Computed values

formula & space group & system & experiment & functional & remark & highest phonon wavenumber at q = 0 (without LO–TO splitting) [cm⁻¹] \\
\hline
β-As$_{2}$Te$_{3}$ & No. 166 & -4.5% uniaxial strain along [0001] & unstrained As2Te3 (R-3m): highest zone-centre phonon = 198.3 cm⁻¹ (powder, 295 K, Raman scattering) & r2SCAN+D3(BJ) & without LO-TO splitting & 200 \\